DFT results

Y3Ni [Pnma] by r2SCAN meta-GGA -> magnetization M 0.18 μB/atom
PbLaCuS3 [Cmcm] by r2SCAN meta-GGA -> ε_∞ (r2SCAN) 8.38
TiMo2Sn [P4_2/mmc] by r2SCAN meta-GGA -> magnetization M 0.00 μB/atom
Mg3Si2Te6 [P-31c] by the Wannier-Mott model (on r2SCAN's masses and permittivity) (remark: by the Wannier-Mott model) -> calculated electron–hole binding energy counted in the optical gap E_opt 0.04 eV
SbF3 [Pnma] by the Bethe-Salpeter equation (on r2SCAN's bands) -> BSE binding energy of the lowest singlet exciton 1.120 eV, first bright exciton energy above S_1 221 meV, total oscillator strength density of the lowest-lying bright exciton 9.12 per nm³, oscillator strength of the first bright exciton along its strongest polarization direction 27.4 per nm³, exciton singlet–triplet splitting 1184.0 meV
Mg3Ir [P6_3/mmc] by DFT (PBE) -> V/N 18.8 A^3/atom; vs lab value: volume = 18.43 Å³/atom (diffraction)
RbMgSb [P4/nmm] by r2SCAN+rVV10 -> D_calc 3.83 g/cc, energy above the lowest-energy combination of other phases -116 meV atom⁻¹, cohesive energy per atom 2.55 eV atom⁻¹
SrSiH6 [R-3m] by r2SCAN+rVV10 -> enthalpy of formation -0.29 eV atom⁻¹
ZnSnSe2 [R3m] by r2SCAN+rVV10 -> D_calc 5.42 g/cc, energy above the lowest-energy combination of other phases 104 meV atom⁻¹, cohesive energy per atom 3.19 eV atom⁻¹
Al5Si5C5N4 [P3m1] by r2SCAN meta-GGA -> enthalpy of formation -0.76 eV atom⁻¹
BaAg2Ge2 [I4/mmm] by r2SCAN meta-GGA -> V/N 23.0 A^3/atom; vs lab value: volume = 22.42 Å³/atom (diffraction)
Cs2Si2Se5 [C2/c] by r2SCAN+rVV10 -> enthalpy of formation -0.94 eV atom⁻¹
BiCdI2 [R-3m] by HSE06 hybrid DFT -> calculated lowest direct bandgap 0.58 eV
K2Ge3O7 [P4_2/mnm] by r2SCAN+rVV10 -> D_calc 3.66 g/cc, energy above the lowest-energy combination of other phases 39 meV atom⁻¹, cohesive energy per atom 4.77 eV atom⁻¹
WO2(SO4) [Pc] by r2SCAN+D4 -> magnetization M 0.00 μB/atom
D023-ZrGa3 by r2SCAN meta-GGA -> α²F-weighted log-average phonon energy from r2SCAN 15.8 meV, λ_ep⟨(ħω)²⟩ with the r²SCAN functional 92 meV²
α-NaFeO2-type KBiS2 by r2SCAN meta-GGA -> V/N 27.3 A^3/atom; vs lab value: volume = 27.18 Å³/atom (293 K, diffraction)
Ag2MgI4 [I-42m] by r2SCAN+rVV10 -> static dielectric constant ε_0 5.7
SnSiO4 [I41/amd] by r2SCAN meta-GGA -> CBM effective mass 0.31 m0
SrGa3Ge [I4mm], wavelength: 800, thickness: 10 by DFT (PBEsol) -> chroma C* 3, solar-weighted absorptance of a planar surface 34 %, visible light transmission (VLT) at 10 nm film thickness 14 %, hyperbolic bandwidth 0.00 eV, polarization-dependent reflectance difference (800 nm) 15 points
Cu3VO4 [Pmn2_1] by r2SCAN meta-GGA -> enthalpy of formation -1.37 eV atom⁻¹
BaHgBO3 [C2/m] by r2SCAN+rVV10 -> V/N 17.6 A^3/atom
hexagonal SrNiO3 [P6_3/mmc] by r2SCAN+U -> D_calc 5.44 g/cc, energy above the lowest-energy combination of other phases 17 meV atom⁻¹
TiSiS [P4/nmm], compare: mixture by PBE against the same mixture -> PBE energy relative to the mixture of competing phases 35 meV atom⁻¹